DFT-HSE06 predicts that a neutral Se vacancy in wurtzite CdSe [P63mc] (36-atom cell) has a calculated maximum gap around the Fermi energy of 2.416 eV and a calculated highest occupied to lowest unoccupied eigenvalue gap of 2.416 eV. Experimentally, undoped CdSe (wurtzite, P63mc) has a band gap of 1.75 eV (298 K). PBE+D3(BJ) gives a sheet of NbSnS2Se2 [Pm] (1 layer) a ΔHf of -0.56 eV/atom. DFT-PBEsol gives the ordered RbBr0.5I0.5(110) surface [P4/mmm, no. 123] (thickness t = 10.6 Å) a calculated bandgap energy of 4.04 eV. DFT-PBE predicts that the R-niobia(100) surface (thickness t = 13.0 Å) has a surface energy γ of 0.60 J/m2. DFT-PBEsol predicts that ordered Ga1.5Al0.5O3 [R3, no. 146] has a V/N of 9.4 Å³/atom. SCAN predicts that a Bi atom occupying an Ir lattice site (site 2 of 2) in orthorhombic RuIr3O8 [Cmmm] (1 of 6 replaced) has an electronic density of states near the Fermi level (within about 0.4 eV) of 0.473 states/eV per atom. DFT-PBE gives the ordered Hf0.5Zr0.5Si(010) surface [P2_1/m, no. 11] (thickness t = 5.7 Å) a work function Φ of 3.77 eV. DFT-PBEsol gives MoRuGe2 [P21] a ΔHf of -0.24 eV/atom. DFT-r2SCAN gives Sn incorporated on the Sb sublattice (Sn_Sb) (site 1 of 2) in PtGeSb2Te5 [P3m1, no. 156] (x_Sn = 25%) an electronic density of states near the Fermi level (within about 0.4 eV) of 0.470 states/eV per atom. DFT-PBEsol gives the zircon-type BNbO4(110) surface (thickness t = 8.8 Å) a calculated bandgap energy of 2.73 eV. DFT-PBEsol gives a neutral missing Si atom (V_Si) in ordered Sn0.5Si0.5O2 [Cmmm, no. 65] (24-atom host supercell) a total magnetization of the cell of 3.969 μ_B and a maximum local spin moment of 0.488 μ_B. DFT (LDA) predicts that Al incorporated on the Mn sublattice (Al_Mn) in a sheet of MnBi2Te4 (substituted fraction x = 1/4) (remark: doubtful: it includes the strain energy of another functional's geometry) has a substitution energy E_sub of -1.20 eV. r2SCAN+D3(BJ) predicts that a sheet of Bi3SbTe6 [Pm] (2 layers) (remark: doubtful) has an electron affinity χ of 4.32 eV. DFT-r2SCAN gives the NiAg2Al3(110) surface [P4/mmm, no. 123] (thickness t = 4.2 Å) (remark: doubtful) an electronic density of states near the Fermi level (within about 0.2 eV) of 0.276 states/eV per atom. DFT-PBEsol predicts that the Pb4GeSeTe4(11-20) surface [R3m, no. 160] (thickness t = 4.4 Å) has a surface energy γ of 0.25 J/m2. DFT-PBEsol gives a neutral missing Ga atom (V_Ga) (site 3 of 4) in InGa4P3As2 [Cm, no. 8] (30 atoms per supercell, pure elements as reference) (remark: doubtful: it includes the strain energy of another functional's geometry) an E_f of 3.20 eV. DFT-r2SCAN predicts that the Si5C3(010) surface [Cm, no. 8] (thickness t = 6.4 Å) has an electron affinity χ of 4.87 eV. revTPSS predicts that an ultrathin sheet of boron nitride [P-6m2, no. 187] (2-layer-thick film) (remark: doubtful) has an ionization potential of 5.85 eV. DFT-PBE predicts that the InSbTe3(010) surface [Cc, no. 9] (thickness t = 16.3 Å) has an ionization potential of 5.26 eV. DFT-PBEsol gives the TiTa(010) surface [Cmmm, no. 65] (thickness t = 6.9 Å) an electronic density of states near the Fermi level (within about 0.2 eV) of 1.691 states/eV per atom. PBE+rVV10L gives the PdNiSi2(100) surface [Pmn2_1, no. 31] (thickness t = 10.2 Å) an electronic density of states near the Fermi level (within about 0.2 eV) of 0.382 states/eV per atom. DFT (LDA) gives the WTi5C6(100) surface [C2/m, no. 12] (thickness t = 19.2 Å) an average nearest-neighbor distance of 2.100 Å, an extent of the slab's atomic coordinates along the surface normal of 17.09 Å and a closest atom–atom distance of 2.038 Å. DFT-r2SCAN gives NbWHf2O8 [Pm, no. 6] an average nearest-neighbor distance around Hf (CN = 6) of 2.073 Å. PBE+D3(BJ) predicts that GaAl4AsP4 [I-4, no. 82] has a hole conductivity effective mass (directional harmonic mean) of 0.304 m0. HSE06@PBE predicts that an ultrathin sheet of ordered In0.5Ga0.5S [P-3m1, no. 164] (3-layer-thick film) (remark: doubtful) has an electron affinity χ of 4.02 eV. MACE-MPA-0 (machine-learned potential) gives Li2SnGeN2O2 [Pc] a Voigt–Reuss–Hill shear modulus of 44.94 GPa, a Hill Young's modulus EH of 111.6 GPa, a highest Gamma-point phonon wavenumber of the calculated cell of 706.7 cm-1, an enthalpy of mixing ΔH_mix from the Pca21 end members LiSnNO and LiGeNO of 2.389 meV atom⁻¹, a ν_VRH of 0.241 and an aggregate compressional wave velocity VP of 5.472 km s⁻¹. DFT-PBE predicts that the Pb3Se2Te(100) surface [Immm, no. 71] (thickness t = 8.9 Å) has an electron affinity χ of 3.78 eV. DFT-PBEsol gives ordered Si0.625Ge0.375 [P-43m, no. 215] a polycrystalline shear wave velocity of 4.032 km s⁻¹ and a Debye temperature derived from elastic moduli of 480.8 K. DFT-PBE predicts that the OsPtO4(010) surface [Cmmm, no. 65] (thickness t = 9.7 Å) has an average nearest-neighbor distance of 1.989 Å, an extent of the slab's atomic coordinates along the surface normal of 8.874 Å and a closest atom–atom distance of 1.941 Å. DFT-PBE predicts that Ga incorporated on the Hf sublattice (Ga_Hf) in zincblende hafnium(IV) carbide (substituted fraction x = 1/16) has an a of 5.021 Å, an average nearest-neighbor distance at the 4-coordinate dopant site of 2.142 Å and a relative change in mean atomic volume of -1.116 %. RPBE+D3 predicts that a (001) thin film of silicon(IV) oxide (≈9 Å thick, O → S substitution at the outermost O sites) has an ionization potential of 6.98 eV. PBE0@PBE gives the (11-20) surface of NaSbTe2 [R-3m] (10.9 Å film) a calculated minimum direct energy gap of 1.558 eV. Experiment gives bulk NaSbTe2 (alloy, Fm-3m) a band gap of 0.47 eV.